Calculated properties

PBE gives YGa3 (space group Pm-3m) (at 10 GPa) (remark: without LO-TO splitting) a maximum zone-center phonon frequency (no LO-TO splitting) of 242 cm^-1.
PBE gives MnCuSb (space group I-4m2, tetragonal) (+2% (100) biaxial strain, out-of-plane dimension fixed) a mean NN distance of 2.664 angstrom, a shortest bond length from Cu to its first coordination sphere of 2.663 angstrom and a longest Cu bond length in the first coordination shell of 2.681 angstrom.
PBE gives SnCdCu2O4 (space group C2/m, monoclinic) (+0.75% biaxial strain parallel to (001)) a longest Cu bond length in the first coordination shell of 1.883 angstrom and a lattice strain Δd/d0 of the (001) planes of -0.783 %.
r2SCAN gives Sn2CuAg5 (space group Pmm2, orthorhombic) (-2% biaxial strain parallel to (100)) a density of states within about 0.2 eV of the Fermi energy of 0.266 states/eV per atom.
PBEsol gives AlGaS3 (space group Cc, monoclinic) (+1.5% (001) biaxial strain, out-of-plane dimension fixed) a directional harmonic mean hole mass ⟨1/mh*⟩⁻¹ of 1.339 mₑ, an E(ε) − E(0) of 1.744 meV atom⁻¹ and an avg. in-plane stress (+ = tension) of 0.978 GPa.
GFN1-xTB (tight binding) predicts that W2Mo2SSe7 (space group P3m1) (-1% biaxial strain in the (0001) plane) has a cell volume per atom of 19 Å3/atom.
PBE gives NbZrCN (space group P4/mmm, tetragonal) a cell volume per atom of 12 Å3/atom.
PBEsol predicts that TiPbSr2O6 (space group P4mm, tetragonal) (remark: doubtful) has a c-axis length of 9.082 angstrom.
PET-OMat-S (machine-learned potential) gives FeNi (space group Pmmn, orthorhombic) (+2% biaxial strain parallel to (001)) a cell volume per atom of 12 Å3/atom. In experiments on unstrained FeNi (P4/mmm), the volume is 11.49 Å³/atom (diffraction).
PBE gives Al2Ta (space group Cmmm, orthorhombic) a density of states within about 0.2 eV of the Fermi energy of 0.459 states/eV per atom.
PBEsol gives NiCoFe2 (space group P4/mmm, tetragonal) a ΔHf of 0.0 eV atom⁻¹.
PBEsol predicts that B6O (space group R-3m) (-0.8% uniaxial strain along [1-100]) (remark: without LO-TO splitting) has a maximum zone-center phonon frequency (no LO-TO splitting) of 1155 cm^-1.
LDA predicts that AlGa3N3Sb (space group P3m1, trigonal) has a density of states within about 0.2 eV of the Fermi energy of 0.153 states/eV per atom.
GW (G₀W₀@LDA) predicts that rhombohedral barium titanium oxide has a calculated electronic band gap of 3.9 eV. Experimentally, BaTiO3 (tetragonal, P4mm) has a band gap of 3.2 eV (approximate).
LDA predicts that NbTa3O10 (space group Pm, monoclinic) (+3.6% biaxial strain parallel to (001)) has an E(ε) − E(0) of 6.810 meV atom⁻¹ and an avg. in-plane stress (+ = tension) of 1.543 GPa.
MACE-MPA-0 (machine-learned potential) gives Ru2CO (space group P-6m2, hexagonal) a ΔHf of 0.1 eV atom⁻¹.
LDA predicts that Tl2Ba (space group P6_3/mmc, hexagonal) (+1.5% biaxial strain parallel to (0001)) (remark: doubtful) has a density of states within about 0.2 eV of the Fermi energy of 0.160 states/eV per atom.
HSEsol gives Zn5PbSTe5 (space group P3m1, trigonal) a calculated electronic band gap of 0.8 eV.
GW (G₀W₀@PBE) predicts that cubic diamond (carbon) has a calculated electronic band gap of 5.5 eV. Experiment gives it a band gap of 5.5 eV (diamond, bulk).
MACE-MPA-0 (machine-learned potential) gives ScInO3 (space group R32) (-4.5% biaxial strain in the (0001) plane) a cell volume per atom of 12 Å3/atom.
rSCAN predicts that TiHfLaNaO6 (space group F-43m, cubic) has a calculated electronic band gap of 2.9 eV.
LDA predicts that Sn2GeC (space group P-4m2, tetragonal) (pressurized to 4 GPa) has a cell volume per atom of 21 Å3/atom.
PBE predicts that CuZnSe2 (space group Pmc21) has a cell volume per atom of 22 Å3/atom.
optB86b-vdW predicts that MoWS2Se2 (space group P3m1, trigonal) (+0.75% biaxial strain parallel to (0001)) (remark: doubtful: it includes the strain energy of another functional's geometry) has an E(ε) − E(0) of -1.511 meV atom⁻¹.